Calculated properties

ScTiMn2 (P4/mmm) | PET-OMat-S (machine-learned potential) | energy of formation: -0.1 eV/atom
trigonal Fe7SnAl4 (#164) | PBEsol | elastic constant C13: 68.20 GPa | elastic constant C33: 258.2 GPa | elastic constant C44: 60.38 GPa | largest spin moment on one atom: 2.242 μB | Poisson's ratio (Hill average): 0.286 | longitudinal speed of sound in a polycrystal: 5.908 km/s
triclinic C12H12N2S2 (#2) | r²SCAN+D3(BJ) | energy of formation: -0.1 eV/atom
triclinic GaAlSTeSe (#1), (100) biaxial strain, ε = -0.5% | PBEsol | volume: 26 Å³/atom
orthorhombic TaIr2 (#65), -1.5% strain applied along the [100] axis | PBEsol | density of states within about 0.2 eV of the Fermi level: 0.494 states/eV per atom | energy relative to the unstrained cell: 3.717 meV/atom | uniaxial stress, positive in tension: -5.053 GPa
cubic ScNiZnAl (#216) | HSE06 | lowest optical phonon at the zone centre (negative if imaginary): 103.9 cm⁻¹
Rh4CoPtAl6 (P4/mmm) | PBEsol | density of states within about 0.4 eV of the Fermi level: 0.335 states/eV per atom | spin polarisation near the Fermi level: 2.64 % | largest spin moment on one atom: 0.218 μB
orthorhombic TiPd3 (#59), (001) biaxial strain, ε = -1.5% | PBEsol | volume: 14 Å³/atom; vs measured: unstrained TiPd3 (Pm-3m): volume = 13.94 Å³/atom (diffraction)
monoclinic FeO2I (#12) | PBEsol+DMFT | largest lasting moment of a d shell in the paramagnet: 4.804 μB | largest instantaneous moment of a d shell: 4.822 μB
tetragonal KRbNaHoF6 (#131) | HSE06 (remark: doubtful: it includes the strain energy of another functional's geometry) | energy relative to the F-43m order: 57.30 meV/atom
Pb2HgZnSe4 (Pmmm) | vdW-DF2 | density of states within about 0.2 eV of the Fermi level: 0.537 states/eV per atom
orthorhombic HfSnS2Te2 (#74), (001) biaxial strain, ε = -1.2% | r2SCAN | theoretical band gap: 0.0 eV
orthorhombic CrV2CN2 (#69) | PBEsol | net moment: 0.0 μB/atom
tetragonal Nb5CuAl4 (#123), (110) biaxial strain, ε = +0.8% | LDA | density of states within about 0.2 eV of the Fermi level: 0.596 states/eV per atom
monoclinic Mg4La4N4SO3 (#8), +4.5% biaxial strain in (001), no Poisson relaxation | PBEsol (remark: doubtful: two programs disagree under PBEsol) | energy relative to the unstrained cell: 36.69 meV/atom
trigonal Si3GeSn2 (#156), -3% biaxial strain in (0001), no Poisson relaxation | HSE06 | theoretical band gap: 0.0 eV